Nowotny–Juza LiMgAs, neutral point defect V_Mg, 48-atom simulation cell; PBE (remark: doubtful: the moment doesn't fit the electron count, so bands are partly filled on this k-mesh); total magnetization of the cell 0.887 μ_B; max. atomic spin moment m_s 0.055 μ_B
MgSiO3 in C2/m, (001) surface, 11.0 Å film; LDA; electron affinity (EA) 3.71 eV
Pb₃SeTe₂ in I4/mmm, (110) surface, t_film = 12.7 Å; PBE+rVV10L; valence band maximum below the vacuum level 4.55 eV
LaSi₂NbO₈ in I4̄m2; r2SCAN; compression modulus 188 GPa
Zr₂CN in R3̄m, point defect Hf_Zr, substituted fraction x = 1/14; PBEsol; energy of substitution -0.14 eV
La₄N₃HF₂ in Pm; PET-MAD-S 1.6 (machine-learned potential); cell volume per atom 17.3 Å^3/atom
Nb₂CN in P3m1, (112̄0) surface, t_film = 9.8 Å; PBE (remark: doubtful: it includes the strain energy of another functional's geometry); surface energy σ 1.46 J/m^2
calcite-type cadmium carbonate; PBEsol; cell volume per atom 11.5 Å^3/atom [expt.: volume 11.39 Å³/atom (diffraction)]
Mg14AlBi in P-6m2, neutral Mg vacancy (next to 1 Al, 1 Bi and 10 Mg), 32-atom cell; PBE; density of states N(E) averaged over approximately E_F ± 0.4 eV 0.449 states/eV per atom
rhombohedral germanium monoselenide in R3m, 2D form, layer count 1; MACE-MPA-0 (machine-learned potential) (remark: doubtful: it includes the strain energy of another functional's geometry); ΔH_f -0.20 eV per atom
Ga2PAs in R3m; HSE06+D3(BJ)-ATM; calculated VBM–CBM gap 1.96 eV [expt.: Ga2PAs (alloy, F-43m): band gap 2.0 eV (300 K)]
Hg-1223 (HgBa₂Ca₂Cu₃O₈), neutral point defect Cu_Ca, 32-atom simulation cell, with respect to the elemental phases; PBE (remark: doubtful); formation energy 6.65 eV
Sc₂Co₂SnSi in Fmm2; PBE; mean separation ⟨d⟩ between silicon and its 4 closest neighbors 2.500 Å
tetradymite-type Bi₂Se₂Te, 2D form, layer count 1; PET-MAD-S 1.6+D3(BJ) (machine-learned potential); ΔH_f -0.30 eV per atom
β-gallium(II) selenide in P6₃/mmc, 2D form, layer count 1; LDA; calculated E_g (direct) 1.973 eV [expt.: bulk GaSe (P63/mmc): smallest direct gap 1.97 eV (powder, diffuse reflectance)]
W2Mo in Fmmm, (010) surface, 11.3 Å film; PBE; surface energy σ 3.11 J/m^2
GaAlPSb in R3m, (112̄0) surface, t_film = 8.3 Å; rSCAN; calculated E_g (direct) 1.359 eV
LaAu in Cmcm, point defect Cu_Au, doped at 1 in 12, biaxially strained by -0.5% in the (001) plane; PET-MAD-S 1.6 (machine-learned potential); energy of substitution 1.46 eV
Co3NiSi8 in Pmmm; PBE; unit-cell edge length a 3.807 Å; unit-cell parameter b 5.377 Å; cell length c 7.565 Å
Y₂In₂Sc₄Al₃GaN₁₂ in C2; PBEsol (remark: doubtful: it includes the strain energy of another functional's geometry); ΔH_f -1.21 eV per atom
CaMgGe2Si2 in R3m; PBEsol; unit-cell edge length a 3.840 Å; cell length c 29.55 Å
Ge₂As₂Te₅ in P3̄m1; rev-vdW-DF2; calculated largest spacing between adjacent energy levels near the Fermi level 0.303 eV; calculated HOMO-LUMO gap 0.303 eV
In₂GaP₃ in Imm2, (100) surface, t_film = 6.1 Å; SevenNet-0 (machine-learned potential); surface energy σ 0.56 J/m^2
Zr4CAs4 in I4/mmm, (100) surface, 4.6 Å film; PBEsol; valence band maximum below the vacuum level 4.35 eV